First-principles data

With PET-OMat-S (machine-learned potential), we obtain for PbAlAsSe [P4/mmm] an isotropic shear modulus μ (Hill approximation) of 28.10 GPa, a Hill Young's modulus EH of 72.22 GPa, a C11 of 90.30 GPa, a C12 of 50.01 GPa, a C13 of 25.25 GPa and a C33 of 122.0 GPa.

With PBE, we obtain for Nb1 O8 Ti1 V2 [Cmmm, No. 65] a total magnetic moment per atom of 0.25 μ_B/atom.

With PBE+D3(BJ), we obtain for Bi3SbSeTe5 [Cm] (+1% biaxial strain in the (100) plane) an a-axis length of 19.92 Å, a unit-cell parameter b of 4.355 Å, a lattice parameter c of 7.554 Å, a density of 7.483 g/cm3, an average distance from each atom to its closest neighbor of 3.024 Å and a shortest Se–X distance (X in the first shell) of 2.859 Å.

With PBE, we obtain for Se1 Te1 Zn2 [Pm, No. 6] a hole effective mass (harmonic mean over directions) of 0.222 mₑ.

Calculations on Hf1 O6 Sn1 Zn2 [R3, No. 146] (+0.5% uniaxial strain parallel to [11-20]) with LDA yield a calculated direct band gap of 2.639 eV.

Calculations on As6 B1 Ga5 [P3m1, No. 156] with PET-OMat-S (machine-learned potential) yield a volume of 22.1 Å^3/atom.

As measured, Se (P3121) has a C33 of 83.6 GPa (single crystal), a C44 of 18.3 GPa (single crystal), a Poisson's ratio of 0.27, a longitudinal speed of sound of 3350 m/s (293 K) and a Debye temperature of 151 K (trigonal, measured at about half the Debye temperature). As measured, Se (amorphous) has a transverse speed of sound of 0.96 km/s (290 K). Calculations on selenium [P3121, No. 152] with PBE+D4 yield a C33 of 100.6 GPa, a C44 of 40.57 GPa, a Voigt-Reuss-Hill Poisson ratio ν_VRH of 0.212, a polycrystalline longitudinal sound velocity of 3.282 km/s, a transverse acoustic velocity vT in polycrystalline form of 1.983 km/s and a Debye characteristic temperature from elastic data of 225.4 K.

With SevenNet-l3i5 (machine-learned potential), we obtain for Cu1 Te3 Zn2 [P3m1, No. 156] (P = 2 GPa) a volume of 27.1 Å^3/atom.

With PBE, we obtain for NiAs-type manganese selenide a largest local spin magnetic moment μ_spin of 4.053 Bohr magnetons.

Calculations on Er1 O8 V2 Y1 [I-4, No. 82] with MACE-MPA-0+D3(BJ) (machine-learned potential) yield an isotropic shear modulus μ (Hill approximation) of 58.32 GPa, a Hill Young's modulus EH of 154.4 GPa, a C11 of 248.2 GPa, a C12 of 116.5 GPa, a C13 of 97.46 GPa and a C33 of 204.3 GPa.

Calculations on Cr1 O6 W1 [Cmm2, No. 35] (sheared by +3.6% between the [010] and [001] axes) with PBEsol yield an average electron effective mass of 0.91 mₑ.

Calculations on CdSn5O6 [Cm] with vdW-DF (remark: doubtful: it includes the strain energy of another functional's geometry) yield a formation enthalpy of -1.22 eV/atom.

Calculations on Ba1 Hg2 Se4 Sn1 [I222, No. 23] with WC (remark: doubtful: the gap is so narrow that the bands may be crossed or inverted) yield a calculated direct band gap of 0.060 eV.

In experiments on NiMn (P4/mmm), the volume is 11.89 Å³/atom (diffraction). Calculations on NiMn [R-3m] with PET-OMat-S (machine-learned potential) yield a volume of 10.7 Å^3/atom.

With r2SCAN+rVV10, we obtain for Ba3Hf3Al2O2 [P-4m2] a mean density of states in a window of roughly ±0.2 eV centred on EF of 0.470 states/eV per atom.

With PBEsol, we obtain for Ba2 O6 Sn1 Zr1 [I4/mmm, No. 139] (lattice fixed to that of Pb2ZrSnO6) an average distance from each atom to its closest neighbor of 2.227 Å and an avg. NN distance at the Ba site (4 neighbors) of 2.909 Å.